Calculated properties

YW2Si2C (space group P4/mmm) / r2SCAN / product of resistivity and electron mean free path along the c direction: 17.50 10⁻¹⁶ Ω m²
CuAlSTe (space group Cc), +3% biaxial strain in the (001) plane, other dimensions held / GW (G0W0@r²SCAN) / theoretical direct band gap: 1.875 eV
hexagonal SrNi<sub>3</sub>Si<sub>2</sub> (space group P6/mmm) / revTPSS / electronic density of states near the Fermi level (within about 0.2 eV): 0.672 states/eV per atom
orthorhombic InGaPSb (space group Pmn2<sub>1</sub>) / PBEsol (remark: metallic, and in good metals electrons carry most of the heat; the lattice part leaves out scattering by electrons, so may be too high) / lowest zone-centre optic mode frequency (negative when imaginary): 27.90 cm⁻¹ / lattice thermal conductivity at 300 K, averaged over x, y and z: 9.246 W m⁻¹ K⁻¹ / isotropic average of the lattice thermal conductivity tensor at 300 K in the absence of isotopic disorder: 9.318 W m⁻¹ K⁻¹
rhombohedral NaZnSeH (space group R-3m), +1.5% biaxial strain in the (11-20) plane / r²SCAN+SOC / strain energy: 1.723 meV atom⁻¹ / average in-plane normal stress (+ tensile, − compressive): 0.990 GPa
tetragonal TaV<sub>2</sub>Mo<sub>5</sub> (space group I4/mmm) / r²SCAN+SOC / volume: 15.2 A^3/atom
HfPdCu4 (space group F-43m) / HSE06 (remark: doubtful: it includes the strain energy of another functional's geometry) / formation energy: -0.32 eV/atom
hexagonal YScCTe (space group P6<sub>3</sub>mc) / PBEsol / B<sub>0</sub>: 100 GPa
monoclinic Ag<sub>2</sub>GeSeTe (space group P2<sub>1</sub>/m) / r2SCAN / mean first-shell distance at the Ag site: 2.866 Å
tetragonal Mo<sub>2</sub>WAl (space group P4/mmm) / LDA / B<sub>0</sub>: 241 GPa
NaRb2TlBr6 (space group R-3) / SevenNet-0 (machine-learned potential) / lowest zone-centre optic mode frequency (negative when imaginary): 17.21 cm⁻¹
Au3Cu5 (space group Cmmm) / r2SCAN / volume: 13.8 A^3/atom
orthorhombic TaW<sub>5</sub> (space group Cmmm) / vdW-DF3-opt2 / theoretical E<sub>gap</sub>: 0.00 eV
Hg4SSe2Te (space group I-42m) / r2SCAN / volume: 30.0 A^3/atom
tetragonal Pt<sub>5</sub>Li (space group P4/mmm) / HSE06 / volume: 14.6 A^3/atom
tetragonal LiO (space group P4<sub>2</sub>/mnm), +0.8% uniaxial strain along [100] / HSE06 / lowest zone-centre optic mode frequency (negative when imaginary): 136.5 cm⁻¹
tetragonal Hf<sub>3</sub>MoRu<sub>2</sub> (space group P4/mmm) / HSE12s / volume: 17.2 A^3/atom
zinc-blende BP (space group F-43m) / PET-OMat-S (machine-learned potential) / volume: 11.7 A^3/atom; vs measured: volume 11.68 Å³/atom (diffraction)
orthorhombic SrCaAuZn (space group Amm2) / HSE06 / theoretical E<sub>gap</sub>: 0.00 eV
cubic CrPdNi<sub>4</sub> (space group F-43m) / AM05 (remark: not the ground state; doubtful: it includes the strain energy of another functional's geometry) / formation energy: 0.12 eV/atom
rhombohedral Sr<sub>2</sub>SeTe (space group R3m) / r2SCAN (remark: without LO-TO splitting) / highest-frequency Γ mode without LO–TO splitting: 164 cm⁻¹
orthorhombic Mg<sub>2</sub>ZnCdPt<sub>2</sub>O<sub>8</sub> (space group Imm2), -0.5% uniaxial strain along [010] / PBEsol (remark: without LO-TO splitting) / highest-frequency Γ mode without LO–TO splitting: 671 cm⁻¹
rhombohedral Ge<sub>3</sub>Sn<sub>6</sub>C (space group R3m), at 3 GPa / PBEsol / electronic density of states near the Fermi level (within about 0.2 eV): 0.152 states/eV per atom
monoclinic MgSbTe<sub>2</sub>Br (space group C2/m) / HSE06 (remark: without LO-TO splitting) / highest-frequency Γ mode without LO–TO splitting: 240 cm⁻¹